Computed values

BEEF-vdW run on rhombohedral Y3Co7Ir2 (R-3m, no. 166) finished: magnetic moment = 0.57 μB/atom
PBEsol run on monoclinic Co7NiGe4 (C2/m, no. 12) finished: magnetic moment = 0.20 μB/atom
PBEsol run on tetragonal EuPtGe3 (I4mm, no. 107), [100], [001] shear strain component = +2.25% finished: magnetic moment = 1.36 μB/atom [experiment: unstrained EuPtGe3 (BaNiSn3-type tetragonal, I4mm): saturation moment per atom 1.3 μB (single crystal, in a saturating field, 1.85 K, magnetisation)]
PBEsol run on orthorhombic MnFe3B4 (Pmm2, no. 25) finished: magnetic moment = 0.65 μB/atom
v2-sregTM run on tetragonal MnPt3 (P4/mmm, no. 123), biaxial ε_∥ = +1.6%, (001) plane finished: magnetic moment = 0.00 μB/atom [experiment: unstrained MnPt3 (Cu3Au type, Pm-3m): saturation moment per atom 1.01 μB (0 K, ordered state)]
PBEsol+SOC run on tetragonal CeCu2Sn2 (I4/mmm, no. 139) finished: magnetic moment = 0.13 μB/atom
r2SCAN+rVV10 run on hexagonal Co4PtNi (P-6m2, no. 187) finished: magnetic moment = 1.40 μB/atom
HSE06 run on K2CuC2O6 (Fdd2), at 9 GPa finished: magnetic moment = 0.09 μB/atom
rVV10 run on tetragonal ZnCoS2 (P-4m2, no. 115) finished: magnetic moment = 0.00 μB/atom
PBEsol+U+SOC run on anti-ThCr2Si2-type Gd2BiO2 finished: magnetic moment = 2.79 μB/atom
LDA run on NiC2O4 (P21/c) finished: magnetic moment = 0.00 μB/atom
r2SCAN run on tetragonal FeNi4Zn3 (P4/mmm, no. 123) finished: magnetic moment = 0.50 μB/atom
WC run on tetragonal Mn2Pt3Al (P4mm, no. 99) finished: magnetic moment = 1.20 μB/atom
WC run on trigonal Mn3Fe2Ni (P3m1, no. 156) finished: magnetic moment = 2.47 μB/atom
r2SCAN run on tetragonal UPt2In (I4/mmm, no. 139), biaxial ε_∥ = +3%, (001) plane finished: magnetic moment = 0.00 μB/atom
r2SCAN run on orthorhombic TiWCo5RuAl4 (Pmmm, no. 47) finished: magnetic moment = 0.25 μB/atom